Computed values

1. rhombohedral ordered In₀.₈Ga₀.₂P [R3m]: TM calculated Eg 0.7 eV; vs measured: In0.8Ga0.2P (alloy, F-43m): band gap 1.54 eV (single crystal, 300 K, direct, absorption)
2. SrMg2InAl [I4mm]: r2SCAN calculated Eg 0.0 eV
3. tetragonal CsKCa₂Sb₂ [P4mm]: HSE06 calculated Eg 2.1 eV
4. monoclinic ZrS₃ [P2₁/m], +2% [100] uniaxial strain, lateral dimensions fixed: revM11 calculated Eg 7.0 eV; vs measured: unstrained ZrS3 (P21/m): band gap 1.91 eV
5. rhombohedral Pb₃SnSTe₃ [R3m]: HSE06 calculated Eg 0.7 eV
6. monoclinic GaCl₂Br [C2/m], under 6 GPa: sX-LDA calculated Eg 4.6 eV
7. TiPtSi [F-43m]: evGW@r2SCAN calculated Eg 1.5 eV
8. monoclinic Hg₂Zn₃S₃Te₂ [Cm]: mBEEF calculated Eg 0.4 eV
9. orthorhombic K₂AuAs [Cmcm]: GW (G0W0@HSE06) calculated Eg 1.9 eV
10. tetragonal Fe₂CoPtNi₂ [P4mm], (110) plane strained biaxially by -2.4%: r2SCAN calculated Eg 0.0 eV
11. rhombohedral MoNi₃ [R3̄m]: LDA calculated Eg 0.0 eV
12. rhombohedral Au₃Cu₂Sn [R32]: PBEsol calculated Eg 0.0 eV
13. trigonal CaTiTeO₆ [P312]: HSE06 calculated Eg 4.3 eV
14. zircon-type LuVO₄: r2SCAN0 calculated Eg 5.5 eV; vs measured: band gap 3.76 eV (optical absorption)
15. cubic CsCdCl₃ [Pm3̄m]: MN12-SX calculated Eg 3.4 eV; vs measured: CsCdCl3 (P63/mmc): optical gap 4.75 eV (optical absorption)
16. trigonal SnGePb [P3m1]: HISS+SOC calculated Eg 0.0 eV
17. rhombohedral HfCoNiSi₃ [R3m], under 4 GPa: LDA calculated Eg 0.0 eV
18. rhombohedral Li₂TlAsI₆ [R3̄], +2% [0001] uniaxial strain, lateral dimensions fixed: optB88-vdW calculated Eg 1.9 eV
19. monoclinic Be₄Si₃CN₈ [C2], ε_[001] = -2.4%, uniaxial: HSE06 calculated Eg 5.0 eV
20. trigonal Ru₃CuAl₂ [P3m1], at the lattice parameters of Ag₃CuAl₂: HSE06 calculated Eg 0.0 eV
21. tetragonal SrCaCd [P4/nmm]: HSEsol calculated Eg 0.0 eV
22. monoclinic Pb₃CdSe₄ [C2/m], -2.25% biaxial strain in (010), no Poisson relaxation: HSE12 (remark: doubtful: the k-points may have missed a band edge, or a crossing of bands) calculated Eg 1.3 eV
23. tetragonal MgPd₄Zn₂Ga [P4/mmm]: r2SCAN calculated Eg 0.0 eV
24. triclinic Mg₂V₂O₇ [P1̄], ε_[100] = +0.8%, uniaxial: HSE06 calculated Eg 4.3 eV
25. Ga2AlP2As [P-3m1], on the lattice of In2AlP2As: HSE06 calculated Eg 0.0 eV
26. rhombohedral Ti₂PdAl₃ [R3̄m]: PBEsol+SOC calculated Eg 0.0 eV
27. Sr2BiCl [R-3m]: HSE12 calculated Eg 1.3 eV
28. NaBr [P42/mnm]: HSE06 calculated Eg 5.4 eV; vs measured: NaBr (NaCl structure, Fm-3m): band gap 7.5 eV (approximate value)
29. cubic RbTcF₆ [Fm3̄m], +3% biaxial strain in (110), no Poisson relaxation: r2SCAN calculated Eg 0.0 eV
30. HfPd2Ag [I4/mmm], on the lattice of HfPd2Cu: HSE06 calculated Eg 0.0 eV
31. orthorhombic In₃AlSbN₃ [Pmm2]: HSE06 calculated Eg 0.0 eV
32. tetragonal V₃W₂Al [P4/mmm]: BEEF-vdW calculated Eg 0.0 eV